First-principles data

Compound; Symmetry; System; experimental value; Theory; Remark; Top optical phonon [cm⁻¹]
tetragonal ordered Mn₃Sn₀.₅Ge₀.₅C; P4/mmm; -; -; PET-OMat-S (machine-learned potential); without LO-TO splitting; 664
monoclinic tantalum pentoxide (Ta₂O₅); P2₁/m; -; -; r2SCAN+rVV10; "doubtful: it relaxed to a cell whose proportions differ from the given one's by over 8%; without LO-TO splitting"; 945
monoclinic MgH₄O₂Cl₂; C2/m; +3.38% [001]/[010] shear strain; -; DFT-PBE; without LO-TO splitting; 3500
2H-silicon carbide; P6₃mc; under uniaxial strain of -1.5% in the [11-20] direction; unstrained SiC (3-layer polytype, F-43m): highest zone-centre phonon 795 cm⁻¹ (Raman); EDIP (force field); without LO-TO splitting; 1102
orthorhombic Ba₂BiTaO₆; Amm2; -; -; MACE-MPA-0 (machine-learned potential); without LO-TO splitting; 748
cubic ordered CaZr₀.₅Ti₀.₅O₃; Fm-3m; -; -; DFT-PBE; without LO-TO splitting; 859
GaSb; F-43m; on the lattice of InSb; unstrained GaSb (zinc blende, F-43m): highest zone-centre phonon 225.6 cm⁻¹ (Raman scattering); PW91; without LO-TO splitting; 155
monoclinic HfTi₂VSi₈; Pm; -; -; PET-OMAD-S (machine-learned potential); without LO-TO splitting; 451
GeSc2S2Te2; I-4m2; -; -; SevenNet-0 (machine-learned potential); without LO-TO splitting; 239
tetragonal CdTeMoO₆; P-42₁m; +2% biaxial strain in (001), no Poisson relaxation; -; PBE+D3(BJ); without LO-TO splitting; 941
orthorhombic Pt₃Cd₃Zn₂; Pmm2; -; -; PET-OMAD-S (machine-learned potential); without LO-TO splitting; 203
CdI2-type nickel dioxide; -; biaxial ε∥ = -0.75%, (0001) plane; -; DFT (LDA); without LO-TO splitting; 670